scandium telluride Sc5Te3 in P-31m, No. 162, substitutional In impurity at the Sc site (5-fold site), on 1 of 30 sublattice sites
functional: DFT-PBEsol
density of states within about 0.4 eV of the Fermi level: 0.837 states/eV per atom

AlAsO4 in Cmmm, (100) surface, 9.0 Å film
functional: vdW-DF3-opt1
work function: 7.8 eV

magnesium copper phosphide Mg2Cu3P in P63/mmc, No. 194, (10-10) face, 8.6 Å thin film
functional: hybrid DFT (HSE06)
remark: doubtful: the k-mesh, or the interpolation on it, may be too coarse
work function: 3.8 eV

delta′-Ti2N in I41/amd, Si substituting for Ti, 5% Si
functional: DFT (LDA)
density of states within about 0.4 eV of the Fermi level: 0.503 states/eV per atom

InGa3Al2N4P2 in C2, No. 5
functional: DFT-PBEsol
remark: doubtful: it relaxed to a cell whose proportions differ from the given one's by over 8%
volume: 14 Å³/atom

zirconium titanium tin telluride Zr2TiSnTe8 in P2/m, No. 10
functional: r2SCAN+D3(BJ)
formation energy: -0.7 eV/atom

ScZr4Cu intermetallic in P4/mmm, No. 123, (110) face, 4.5 Å thin film
functional: DFT-PBEsol
density of states within about 0.2 eV of the Fermi level: 1.403 states/eV per atom

Ga4N3P in R3m, (11-20) surface, 8.3 Å film
functional: hybrid DFT (HSE06)
remark: doubtful: it includes the strain energy of another functional's geometry
surface energy: 0.8 J/m2

Co7Cu2Ag intermetallic in Amm2, No. 38
functional: optPBE-vdW
density of states within about 0.4 eV of the Fermi level: 1.010 states/eV per atom
spin polarisation near the Fermi level: -63.55 %
largest spin moment on one atom: 1.636 μB

hafnium zirconium nitride Hf6Zr2N in Fm-3m, No. 225, substitutional Mo impurity at the Hf site, on 1 of 24 sublattice sites
functional: DFT-PBEsol
substitution energy: 1.0 eV

Mg4Pt2GaGe, (11-20) film, about 11 Å thick (on the ordered crystal's own axes), with Ag for the outermost Mg
functional: DFT (r2SCAN)
work function: 4.7 eV

strontium scandium oxide Sr2Sc2O5 in C2/m, No. 12, (110) face, 7.7 Å thin film
functional: DFT (r2SCAN)
electron affinity: 0.7 eV

Sc4BBr3Cl2 (010) surface in C2/m, No. 12, 7.2 Å thin film
functional: hybrid DFT (HSE06)
ionization energy: 2.8 eV

francium zinc telluride Fr2ZnTe2 in C2/c, No. 15
functional: hybrid DFT (HSE06)
computed widest gap near the Fermi level: 2.492 eV
computed gap between filled and empty levels: 2.492 eV

Pd3Bi in Pmma
functional: DFT (r2SCAN)
lattice constant a: 9.472 Å
lattice constant b: 5.797 Å
lattice constant c: 5.031 Å
observed: a = 9.393, b = 5.752, c = 4.954 Å (cell quoted from ICSD entry 58839, on the paper's own axes)

cesium antimonide Cs2Sb in Pnma, No. 62, (110) face, 8.8 Å thin film
functional: HISS
ionization energy: 1.4 eV

chalcopyrite AgGaTe2, substitutional P impurity at the Ga site, on 1 of 8 sublattice sites
functional: DFT-PBEsol
substitution energy: 2.2 eV

MnNi3 intermetallic in P63/mmc, No. 194, (0001) face, 6.1 Å thin film
functional: hybrid DFT (HSE06)
computed band gap: 0.0 eV
observed: bulk MnNi3 (ordered fcc, Pm-3m): band gap = 0 eV (metallic, no gap)

TaPd2Zn intermetallic in P4/mmm, No. 123
functional: PBEsol+DMFT
computed band gap: 0.0 eV

TaO2I in Cmcm, sheet, 1 layer
functional: HSE06+D3
computed band gap: 1.6 eV

RhCo2 in P4/nmm, (100) surface, 5.2 Å film
functional: optPBE-vdW
density of states within about 0.2 eV of the Fermi level: 1.424 states/eV per atom
spin polarisation near the Fermi level: -33.96 %
largest spin moment on one atom: 1.894 μB

PtAu3 intermetallic in Pmmm, No. 47, neutral Pt-on-Au antisite defect (next to 8 Au and 4 Pt), cell size N_atoms = 32
functional: hybrid DFT (HSE06)
density of states within about 0.4 eV of the Fermi level: 0.311 states/eV per atom

zirconium oxide ZrO2, (110) film, thickness ~7 Å, Sn replacing the outermost Zr atoms
functional: WC
electron affinity: 4.3 eV

MoCo2Ni in I-4m2
functional: DFT-PBEsol
formation energy: 0.0 eV/atom

PtAl4Ga in P4/mmm
functional: r2SCAN-L
volume: 18 Å³/atom

BaAu2SiSe4 in I222, No. 23, neutral missing Ba atom, 32-atom cell, chemical potentials of the pure elements
functional: r2SCAN+D3(BJ)-ATM
formation energy: 6.5 eV

Rb2LiTiCl6 in P-3m1
functional: MACE-MPA-0 (machine-learned potential)
remark: without LO-TO splitting
highest zone-center phonon frequency: 357 cm-1

Ba2SrCaP2O in Immm, No. 71
functional: optB88-vdW
bulk modulus: 52 GPa

Zr2ZnIn in I4/mmm, (100) surface, 4.3 Å film
functional: DFT (r2SCAN)
surface energy: 1.5 J/m2

zirconium ruthenium oxide Zr3RuO, (110) film, ca. 9 Å thick, in the ordered crystal's own setting, outermost Zr sites occupied by Hf
functional: DFT-PBEsol
density of states within about 0.2 eV of the Fermi level: 0.802 states/eV per atom

RbZnInAs2 in C2/m, (100) surface, 13.5 Å film
functional: DFT (r2SCAN)
surface energy: 0.4 J/m2

SrCuBi intermetallic in P-6m2, No. 187, substitutional Sn impurity at the Bi site, on 1 of 8 sublattice sites
functional: DFT (r2SCAN)
remark: doubtful
density of states within about 0.4 eV of the Fermi level: 0.247 states/eV per atom